Computed values

crystal; symmetry; case; functional; remark; result; measured
Y4LaSe5; R-3m, no. 166; neutral Se_{i}, 30-atom cell, μi = μi(pure element); r²SCAN; -; formation enthalpy 0.99 eV; -
purple plague (AuAl2); -; (311)-oriented film, ca. 13 Å thick, outermost aluminum exchanged for tin; HSE06; -; computed Eg 0.00 eV; -
Pt4Co3W2 (110); C2/m, no. 12; 10.3 Å thick film; r²SCAN; -; computed Eg 0.00 eV; -
Sn5Nb; Pmma, no. 51; Ti_{Nb}, on 1 of 4 sublattice sites; r2SCAN+SOC; doubtful: it includes the strain energy of another functional's geometry; energy of substitution -0.46 eV; -
LaHg2Tl; Fm-3m; neutral Tl-on-La antisite, 32-atom cell; r²SCAN; -; "average outward breathing displacement of the defect's nearest neighbours -0.085 Å; maximum atomic displacement in the host lattice 0.085 Å"; -
Co4UB; P6/mmm, no. 191; -; OFR2; doubtful; "DOS near EF (about ±0.4 eV) 1.037 states/eV per atom; spin polarisation of the electronic states near the Fermi level -37.91 %; highest spin magnetic moment among all atomic sites 1.744 Bohr magnetons"; -
AuCo2Sc5; Fmmm, no. 69; neutral Co_{Au}, 32-atom cell, μi = μi(pure element); PBEsol; -; formation enthalpy 1.54 eV; -
Cu2CaBaSi2; P-3m1, no. 164; neutral Va_{Ca}, 24-atom cell, μi = μi(pure element); HSE06; doubtful: it includes the strain energy of another functional's geometry; formation enthalpy 4.11 eV; -
InCr2Cl6; P-31m, no. 162; -; LDA; doubtful: it includes the strain energy of another functional's geometry; formation energy from the elements -1.11 eV atom⁻¹; -
WTi5Ge2Si2 (010); Cmmm, no. 65; 4.4 Å thick film; r²SCAN; -; "mean NN distance 2.580 Å; geometric slab thickness excluding atomic radii 2.211 Å; minimum atomic pair distance r_min 2.435 Å"; -
GaIn3Mg4 (110); P4/mmm, no. 123; 4.5 Å thick film; PBEsol; -; electron work function 3.85 eV; -
CoAl7Ir8; Fd-3m, no. 227; large pair separation; r²SCAN; doubtful; energy of the pair relative to the two isolated defects 0.380 eV; -
In8PAs6Sb; Pmm2, no. 25; neutral F_{i}, 32-atom cell, μi = μi(pure element); PET-MAD-S 1.6+D3(BJ) (machine-learned potential); -; formation enthalpy -2.47 eV; -
MgB (11-20); R-3m, no. 166; 4.7 Å thick film; HISS; -; computed Eg 0.00 eV; -
cubic Sc2O3; Ia-3; -; GW (G0W0@r2SCAN); -; "computed maximum gap around the Fermi energy 6.239 eV; computed electronic gap between occupied and empty levels 6.239 eV"; band gap = 6.3 eV
Hf3VC4; Pm-3m; Ti substituting for Hf, 1 in 12; r²SCAN; -; DOS near EF (about ±0.4 eV) 0.329 states/eV per atom; -
BaCa2Au2; Cmc21; (010) surface, 14.6 Å film; PBEsol; -; specific surface energy 0.55 J/m²; -
Nb6Si5; C2/c; -; r2SCAN+rVV10; -; DOS near EF (about ±0.4 eV) 0.493 states/eV per atom; -
Zr2Ti3RuN6; C2/m; (010) surface, 9.2 Å film; r²SCAN; -; DOS near EF (about ±0.2 eV) 0.617 states/eV per atom; -
VTiZr2N4 (11-20); R3m, no. 160; 6.2 Å thick film; r²SCAN; -; specific surface energy 2.53 J/m²; -
BaFe2F8; C2; neutral Fe vacancy, 33-atom cell; HSE06; -; "computed maximum gap around the Fermi energy 1.667 eV; computed electronic gap between occupied and empty levels 1.667 eV; M_tot per cell 2 Bohr magnetons; highest spin magnetic moment among all atomic sites 4.176 Bohr magnetons"; -
Hf2ScBa3O9; P-3m1, no. 164; neutral N_{i}, 30-atom cell, μi = μi(pure element); r²SCAN; doubtful: a missing or small moment may come from starting with too little spin, or none; formation enthalpy 1.80 eV; -
Sr5N2Se2 (100); C2/m, no. 12; 11.5 Å thick film; r²SCAN; -; specific surface energy 0.42 J/m²; -
MgZr3N; Cmcm; Ta substituting for Zr (15-fold site), 1 in 18; HISS; -; DOS near EF (about ±0.4 eV) 0.428 states/eV per atom; -
Sn4S6SeTe; P3m1, no. 156; -; optB88-vdW; doubtful; DOS near EF (about ±0.4 eV) 0.140 states/eV per atom; -
MnHf5Sb2; C2/c, no. 15; neutral Va_{Hf} (15-fold site), 32-atom cell, μi = μi(pure element); r²SCAN; doubtful; formation enthalpy 2.64 eV; -
Al3FeSi2; Pbcn, no. 60; Zn_{Al} (10-fold site), on 1 of 12 sublattice sites; LDA; -; energy of substitution 0.33 eV; -
CuAg8; -; (001)-oriented film, ≈11-Å-thick layer, film plane {311} in the underlying cubic frame, outermost Ag exchanged for Hg; r²SCAN; doubtful; electron work function 4.27 eV; -
Ti2MoRu; P4/mmm; -; OFR2; -; DOS near EF (about ±0.4 eV) 0.876 states/eV per atom; -
Cu6La2P3; P31m, no. 157; neutral Va_{Cu} (10-fold site), 33 atoms per supercell; PBEsol; -; DOS near EF (about ±0.4 eV) 0.392 states/eV per atom; -
Al7P5As2; Cm, no. 8; neutral Va_{Al} (site 1 of 7), 42-atom cell, μi = μi(pure element); PBEsol; doubtful; formation enthalpy 5.08 eV; -
TlHgRbCl6; P312, no. 149; -; MACE-MPA-0 (machine-learned potential); -; cell volume per atom 34.7 Å3/atom; -